hybrid DFT (HSE06) run on Pb4Si3Sn5 (space group P3m1, No. 156), +3% biaxial strain in the (11-20) plane finished: calculated energy band gap = 0.00 eV
DFT (r2SCAN) run on Cd4SeSnTe4 (space group I4/mmm, No. 139) finished: calculated energy band gap = 0.00 eV
hybrid DFT (HSE06) run on AlGd2Rh3 (space group R-3m, No. 166), at 2.5 GPa finished: calculated energy band gap = 0.00 eV
B3PW91 run on Ge7Si (space group P-4m2, No. 115), at 1.5 GPa finished: calculated energy band gap = 1.27 eV
DFT (r2SCAN) run on Lu2O7Si2 (space group Fd-3m, No. 227) finished: calculated energy band gap = 5.69 eV; vs measured: Lu2O7Si2 (C2/m): optical gap = 7.15 eV (10 K, exciton peak in synchrotron VUV luminescence excitation)
mBJ run on zircon O4ScV, +3% biaxial strain in the (001) plane, other dimensions held finished: calculated energy band gap = 3.61 eV; vs measured: unstrained O4ScV (I41/amd): optical gap = 3.49 eV (77 K, lowest band of the luminescence excitation spectrum)
hybrid DFT (HSE06) run on O8ScTa2V (space group P2, No. 3), -1.5% biaxial strain in the (001) plane finished: calculated energy band gap = 2.83 eV
B1WC run on Rb3CoH6 (space group Fm-3m) finished: calculated energy band gap = 3.89 eV
HISS run on Ag2F3 (space group R-3c, No. 167), started as R-3 (remark: doubtful: the run may have ended in a false, metastable or unconverged electronic or spin state) finished: calculated energy band gap = 0.00 eV
r2SCAN0 run on B20 GeRu (space group P2_13, No. 198), +0.75% uniaxial strain along [001] (remark: doubtful) finished: calculated energy band gap = 1.37 eV; vs measured: unstrained GeRu (B20 cubic, P213): band gap = 0.15 eV (ceramic, electrical resistivity)
GLLB-SC run on O4Sn2Ti (space group P4_2/mbc, No. 135), +3% uniaxial strain along [110], other dimensions held finished: calculated energy band gap = 2.06 eV; vs measured: unstrained O4Sn2Ti (P42/mbc): band gap = 1.5 eV (powder, surface photovoltage spectroscopy)
hybrid DFT (HSE06) run on CaLaSe2 (space group P4/mmm, No. 123), +1.5% biaxial strain in the (001) plane, other dimensions held finished: calculated energy band gap = 0.00 eV
DFT (r2SCAN) run on Cu5NiRh4 (space group P3m1, No. 156), +1% biaxial strain in the (0001) plane, other dimensions held finished: calculated energy band gap = 0.00 eV
GFN1-xTB (tight binding) run on NiS6Ti3 (space group R-3, No. 148), -1.5% uniaxial strain along [1-100] (remark: doubtful: it relaxed to a cell whose proportions differ from the given one's by over 8%) finished: calculated energy band gap = 0.00 eV; vs measured: unstrained Ni0.3333TiS2 (alloy): band gap = 0 eV (a metal, no gap)
DFT (PBEsol) run on rutile (O2Ti) finished: calculated energy band gap = 1.83 eV; vs measured: band gap = 3.02 eV (rutile, indirect)
evGW0@r2SCAN run on Cl6MgNa2Sn (space group R3, No. 146) finished: calculated energy band gap = 5.92 eV